{"formula": "4H-tin disulfide", "sg": "P6_3mc", "case": "atomically thin sheet, 4 layers", "xc": "HSEsol", "calculated smallest direct gap [eV]": 2.273, "measured": "bulk SnS2 (CdI2 type, P-3m1): smallest direct gap = 2.88 eV (single crystal, forbidden direct transitions, optical absorption)"}
{"formula": "ordered Hf0.5Zr0.5O2(100)", "sg": "Cmmm", "case": "13.7 Å film", "xc": "HSE06@PBE", "calculated smallest direct gap [eV]": 5.627}
{"formula": "Mg2SnSiN4", "sg": "I-4", "case": "(100) surface, 9.4 Å film", "xc": "DFT-PBEsol", "remark": "doubtful: the gap is so narrow that the bands may be crossed or inverted", "calculated smallest direct gap [eV]": 0.177}
{"formula": "ordered Sc0.5Al0.5N", "sg": "R-3m", "xc": "DFT-HSE06", "calculated smallest direct gap [eV]": 3.956}
{"formula": "2H-silicon carbide", "sg": "P6_3mc", "xc": "DFT-PBEsol", "calculated smallest direct gap [eV]": 3.864, "measured": "SiC (cubic, F-43m): smallest direct gap = 6.0 eV (300 K)"}
{"formula": "zincblende gallium phosphide(110)", "sg": "F-43m", "case": "11.7 Å film", "xc": "revPBE", "calculated smallest direct gap [eV]": 1.881, "measured": "bulk GaP (F-43m): smallest direct gap = 2.88 eV (0 K, optical absorption)"}
{"formula": "Ga2InSbAs2(11-20)", "sg": "P3m1", "case": "10.7 Å film", "xc": "DFT-PBE", "calculated smallest direct gap [eV]": 0.664}
{"formula": "ordered In0.5Ga0.5Se", "sg": "P-3m1", "xc": "DFT-HSE06", "calculated smallest direct gap [eV]": 1.241}
{"formula": "MoW2S5Te", "sg": "Cm", "xc": "DFT-PBE", "calculated smallest direct gap [eV]": 1.483}
{"formula": "ordered PbS0.75Se0.25", "sg": "R-3m", "xc": "HSE03", "calculated smallest direct gap [eV]": 0.604}
{"formula": "ordered Ga0.75Al0.25As(11-20)", "sg": "P3m1", "case": "6.1 Å film", "xc": "DFT-PBE", "calculated smallest direct gap [eV]": 0.927, "measured": "Ga0.75Al0.25As (alloy, F-43m): band gap = 1.81 eV (film, 300 K, direct, reflectivity)"}
{"formula": "ordered Ga0.5Al0.5N(11-20)", "sg": "P3m1", "case": "9.4 Å film", "xc": "DFT-PBE", "calculated smallest direct gap [eV]": 2.389}
{"formula": "Sc2Se3 (scandium(III) selenide)", "sg": "Pnma", "case": "(010) slab, 5.7 Å film", "xc": "DFT-r2SCAN", "calculated smallest direct gap [eV]": 1.614, "measured": "bulk Sc2Se3 (Fddd): band gap = 2.13 eV"}
{"formula": "GaLiNa2As2(110)", "sg": "Cmce", "case": "9.2 Å film", "xc": "DFT (LDA)", "calculated smallest direct gap [eV]": 0.831}
{"formula": "InScAl2O6", "sg": "P21/c", "case": "(001) surface, 10.3 Å film", "xc": "PBEsol0", "calculated smallest direct gap [eV]": 4.020}
{"formula": "α-cristobalite SiO2", "sg": "P41212", "case": "(001) surface, 10.7 Å film", "xc": "DFT-PBE", "calculated smallest direct gap [eV]": 3.729, "measured": "bulk SiO2 (P42/mnm): optical gap = 8.75 eV (single crystal, 290 K, optical absorption threshold)"}
{"formula": "chalcopyrite cadmium germanium arsenide(110)", "case": "8.4 Å film", "xc": "HSEsol", "calculated smallest direct gap [eV]": 1.431, "measured": "bulk CdGeAs2 (chalcopyrite, I-42d): band gap = 0.53 eV (298 K)"}
{"formula": "ordered Cd0.5Zn0.5O", "sg": "Cm", "xc": "DFT-HSE06", "calculated smallest direct gap [eV]": 1.544}
{"formula": "tetragonal SrTiO3", "sg": "I4/mcm", "case": "(100) surface, 5.6 Å film", "xc": "DFT-HSE06", "calculated smallest direct gap [eV]": 4.676, "measured": "bulk SrTiO3 (perovskite, I4/mcm): band gap = 3.26 eV (single crystal, 3 K, optical absorption)"}
{"formula": "SnPbO2", "sg": "P4/nmm", "case": "sheet, 4 layers", "xc": "HSE06@PBE", "calculated smallest direct gap [eV]": 2.424}
{"formula": "Zn5S3Se2", "sg": "R3m", "case": "(11-20) surface, 7.7 Å film", "xc": "DFT-PBEsol", "calculated smallest direct gap [eV]": 2.377}
{"formula": "ordered Ga0.4Al0.6P(010)", "sg": "Cm", "case": "7.7 Å film", "xc": "HSE06@PBE", "calculated smallest direct gap [eV]": 2.341}
{"formula": "WMoS2Te2", "sg": "Cm", "xc": "GLLB-SC", "calculated smallest direct gap [eV]": 1.563}
{"formula": "BaCeO3", "sg": "Pnma", "xc": "DFT-HSE06", "calculated smallest direct gap [eV]": 4.154, "measured": "optical gap = 4.1 eV (at an unstated temperature, by optical absorption spectroscopy)"}